First-principles data

Measurements on Sn2P2S6 (Pc) find a = 6.523 Å (293 K, X-ray powder diffraction, on the paper's own axes). With r²SCAN, we obtain for ferroelectric Sn₂P₂S₆ a unit-cell edge length a of 6.609 Å, a b-axis lattice constant of 7.581 Å and a ∠(a, c) of 123.93 °.